According to DFT (PBEsol), tetragonal CoNi₂Pd (P4/mmm) has a volume of 11.5 Å³/atom. At the SevenNet-0 (machine-learned potential) level, monoclinic Ge₅Se₇ (C2/m) shows a volume of 25.7 Å³/atom. Experiment gives unstrained Cs2SiF6 (Fm-3m) a volume of 19.52 Å³/atom (diffraction). According to BLYP, cubic cesium silicofluoride (Cs₂SiF₆) (Fm3̄m) (biaxial ε_∥ = +2%, (111) plane) has a volume of 21.2 Å³/atom. According to SevenNet-l3i5 (machine-learned potential), orthorhombic BrF₃K₄ (Pmmm) has a volume of 24.9 Å³/atom.